MgAg6Sn (P4/mmm)
functional: DFT-r2SCAN
mean atomic volume: 18.1 Å³ per atom

PaCF (R-3m, rhombohedral)
functional: DFT-r2SCAN
shear modulus of elasticity: 72 GPa
Young's modulus (Y): 187 GPa

Ga4CdAs4S (R3m, rhombohedral)
functional: Boltzmann equation in r²SCAN
r2SCAN BTE coherent share of κ_lat at room temperature: 0.75 %
max-to-min anisotropy ratio of the phonon thermal conductivity at room temperature from r²SCAN BTE calculations: 2.08
r2SCAN BTE phonon thermal conductivity κph in the direction of poorest heat conduction at room temperature: 9.34 W/(m·K)
average phonon linewidth-to-frequency ratio at room temperature from the Boltzmann transport equation with r2SCAN: 0.68 %
average κL (r2SCAN, 300 K): 16.05 W/(m·K)

tetragonal Cu2S
functional: HSEsol
mean atomic volume: 14.4 Å³ per atom
measured: volume = 15.02 Å³/atom (diffraction)

CrTaO4 (C2/m)
functional: r²SCAN+U
mass density: 6.58 g/cm3
energy above the convex hull of competing phases: 16 meV per atom

GaMgAgTe3 (Cm, monoclinic)
functional: Boltzmann equation in r²SCAN
r2SCAN BTE coherent share of κ_lat at room temperature: 3.00 %
max-to-min anisotropy ratio of the phonon thermal conductivity at room temperature from r²SCAN BTE calculations: 1.43
r2SCAN BTE phonon thermal conductivity κph in the direction of poorest heat conduction at room temperature: 1.93 W/(m·K)
mean phonon Γ/ω (r2SCAN, 300 K): 2.4 %
average κL (r2SCAN, 300 K): 2.22 W/(m·K)

Zr6CN2 (P42/mnm, tetragonal)
functional: DFT-r2SCAN
hyperbolic bandwidth: 0.00 eV
C*: 5
perceptual lightness L*: 71
a* value: 1
colour coordinate b*: 5
lowest of the three principal plasma energies: 2.86 eV

α-PbO2-type GeO2
functional: r²SCAN+rVV10
E_f: -1.87 eV per atom
measured: GeO2 (phase not stated): formation enthalpy = -138.7 kcal/mol, or -2.005 eV/atom (crystalline)

SnMn2CaO6 (R3, rhombohedral)
functional: r²SCAN+U
calculated band gap Eg: 0.86 eV

Y2Te3 (Fddd)
functional: DFT-HSE06
E_f: -1.68 eV per atom

Li7NbO6 (R3)
functional: DFT-HSE06
E_f: -2.22 eV per atom

crednerite (MnCuO2)
functional: r²SCAN+U
Λ50 (r2SCAN+U phonon BTE, 300 K): 70.4 nm
four-phonon contribution to the total scattering rate of heat-carrying phonons at room temperature (BTE, r2SCAN+U): 14.4 %

ZrNb3C4 (R-3m)
functional: DFT-r2SCAN
mean atomic volume: 11.7 Å³ per atom

Eu2SiS4 (P21/m, monoclinic)
functional: DFT-r2SCAN
E_f: -1.77 eV per atom

(112)-oriented LaBa4O5 surface (I4/m, tetragonal)
functional: DFT-r2SCAN
surface formation energy: 0.45 J/m²

Co2VSn (Fm-3m)
functional: r²SCAN+DMFT at 600 K with a fixed double counting, paramagnetic, from the conductivity under 0.5 eV
ħω_p (DMFT, σ(ω) integrated from 0 to 0.5 eV): 3.25 eV

double perovskite OsLa2LiO6
functional: DFT-r2SCAN
mass density: 7.63 g/cm3
energy above the convex hull of competing phases: -44 meV per atom
E_coh: 6.18 eV per atom

MgYCa (P4/nmm, tetragonal)
functional: DFT-r2SCAN
magnetic moment per atom: 0.00 μ_B/atom

FeMn3 (Pmmm, orthorhombic)
functional: DFT-r2SCAN
mass density: 6.92 g/cm3
energy above the convex hull of competing phases: 40 meV per atom
E_coh: 3.55 eV per atom
density of states at the Fermi level: 0.66 per eV per atom

La6Al11TaO28 (C2)
functional: DFT-r2SCAN
magnetic moment per atom: 0.00 μ_B/atom

(211)-oriented Os3Ge7 surface (Im-3m, cubic)
functional: DFT-r2SCAN
surface formation energy: 1.25 J/m²

Bi3RhRb (I4mm, tetragonal)
functional: r²SCAN+rVV10
E_f: -0.26 eV per atom

HfCuGeAs (P4/nmm)
functional: DFT-r2SCAN
magnetic moment per atom: 0.00 μ_B/atom

TaW7 (P4/mmm), (102) surface
functional: r²SCAN+rVV10
surface formation energy: 4.10 J/m²